Computed values

Ge2N2O (Imm2, no. 44), +1% equibiaxial strain in (100) / MACE-MPA-0 (machine-learned potential) / energy relative to the unstrained cell: 1.432 meV/atom / mean in-plane stress, positive in tension: 1.587 GPa
PtIrCu2Al2 (Fmm2, no. 42) / optB88-vdW / volume: 15.1 Å³ per atom
La6Mn2InGaS14 (P3), spins ferromagnetic / DFT (r2SCAN) / volume: 23.6 Å³ per atom
LaTaN2O (Fmmm) / B3PW91 / calculated band gap: 1.98 eV; vs observed: LaTaN2O (phase not stated): optical gap = 2.0 eV (powder, diffuse reflectance onset)
Nb4Pd3 (P6/mmm, no. 191) / PET-MAD-S 1.6 (machine-learned potential) / shear modulus (Hill average): 83.00 GPa / Young's modulus (Hill average): 217.4 GPa / elastic constant C11: 329.7 GPa / elastic constant C12: 162.1 GPa / elastic constant C13: 110.5 GPa / elastic constant C33: 300.5 GPa
Si4SO7 (R3, no. 146) / hybrid DFT (HSE06) / calculated smallest direct gap: 4.374 eV
CsTiI3 (P63/mmc), +1% biaxial strain in the (10-10) plane / DFT (r2SCAN) / calculated band gap: 0.00 eV
MnCoS2 (P-4m2, no. 115) / hybrid DFT (HSE06) / density of states within about 0.2 eV of the Fermi level: 0.180 states/eV per atom / mean Fermi velocity: 5.837 10⁵ m/s
Cu5Au5Sn2 (P2, no. 3), 5 GPa / HSEsol / volume: 15.0 Å³ per atom
CsMg4N2As (P4/mmm, no. 123) / PET-MAD-S 1.6 (machine-learned potential) / bulk modulus: 42 GPa
L12 Fe3Ga, -0.75% [111] uniaxial strain / MACE-MPA-0 (machine-learned potential) / volume: 12.2 Å³ per atom; vs observed: unstrained Fe3Ga (Pm-3m): volume = 12.45 Å³/atom (diffraction)
KBiHf2O6 (R3, no. 146) / DFT (r2SCAN) (remark: doubtful: two programs disagree under PBEsol) / formation energy: -2.97 eV per atom
Ti3PtS4Te4 (P2/m, no. 10) / SevenNet-l3i5 (machine-learned potential) (remark: doubtful: it includes the strain energy of another functional's geometry) / formation energy: -0.75 eV per atom
Mn3Sn (Pm-3n, no. 223), keeping the V3Sn lattice / DFT (r2SCAN) / mean distance to the nearest neighbour: 2.540 Å / mean distance from the Mn site to its 14 nearest neighbours: 2.867 Å
NbRu2Al3 (P4/mmm, no. 123) / PET-OMat-S (machine-learned potential) / volume: 14.7 Å³ per atom
Ba2PH (P4/nmm, no. 129) / GW (G0W0@HSE06) / calculated band gap: 1.65 eV
TiRu4Ge3 (I4/mmm) / DFT (r2SCAN) / lattice constant a: 4.262 Å / lattice constant c: 12.06 Å / density: 10.16 g/cm³ / mean distance to the nearest neighbour: 2.590 Å
LiHF2 (R-3m, no. 166) / DFT (PBEsol) / density: 2.253 g/cm³ / mean distance to the nearest neighbour: 1.362 Å / lattice constant a: 2.986 Å / lattice constant c: 13.16 Å / mean distance from the Li site to its 6 nearest neighbours: 2.018 Å; vs observed: density = 2.22 g/cm³, a = 3.003, c = 13.186 Å (CsCl2I type)
Rb2LaReN4 (I-4, no. 82), keeping the K2LaReN4 lattice / DFT (PBEsol) / electron effective mass: 0.69 electron masses
Ir2NiCu2Al5 (Cm, no. 8), -1.5% equibiaxial strain in (010) / DFT (r2SCAN) / longest distance from Cu to its first shell of neighbours: 2.797 Å / strain normal to the (010) plane: 0.794 %
RbKSrCr2O8 (R3m), +3% biaxial strain in the (0001) plane / r2SCAN+rVV10 / energy relative to the unstrained cell: 6.808 meV/atom / mean in-plane stress, positive in tension: 2.306 GPa
In2BiSe (Imma, no. 74) / hybrid DFT (HSE06) (remark: doubtful: it includes the strain energy of another functional's geometry) / formation energy: -0.19 eV per atom
Ba2SO (Pmma) / WC / calculated smallest direct gap: 1.213 eV
SnGe5Si2 (Pmm2, no. 25) / DFT (r2SCAN) / formation energy: 0.05 eV per atom
MoGe2 (P6222, no. 180), -0.75% equibiaxial strain in (0001) / DFT (r2SCAN) (remark: doubtful: the gap is so narrow that the bands may be crossed or inverted) / calculated band gap: 0.04 eV; vs observed: unstrained MoGe2 (phase not stated): band gap = 0 eV (metallic, no gap)
C6H4Br2O2S (Pc, no. 7), +1% equibiaxial strain in (001) / rVV10 / energy relative to the unstrained cell: 0.195 meV/atom / mean in-plane stress, positive in tension: 0.217 GPa
C16H24Cl2N2O4 (P-1, no. 2), +2% equibiaxial strain in (001), other strain components zero / vdW-DF2 / calculated band gap: 1.61 eV
Au2PbSb (P4/mmm, no. 123) / DFT (PBEsol) (remark: without LO-TO splitting) / highest zone-center phonon: 118 cm⁻¹
In6WO12 (R-3, no. 148), +1.6% equibiaxial strain in (10-10) / DFT (r2SCAN) / volume: 12.6 Å³ per atom; vs observed: unstrained In6WO12 (R-3): volume = 12.19 Å³/atom (diffraction)
LuPo (P63/mmc, no. 194) / HISS (remark: without LO-TO splitting) / highest zone-center phonon: 121 cm⁻¹
MgHfPtZn (F-43m) / DFT (r2SCAN) / lattice constant a: 6.463 Å / density: 11.40 g/cm³ / mean distance to the nearest neighbour: 2.799 Å
Pb3Zn3S2Se4 (Cm, no. 8) / r2SCANh / calculated smallest direct gap: 1.875 eV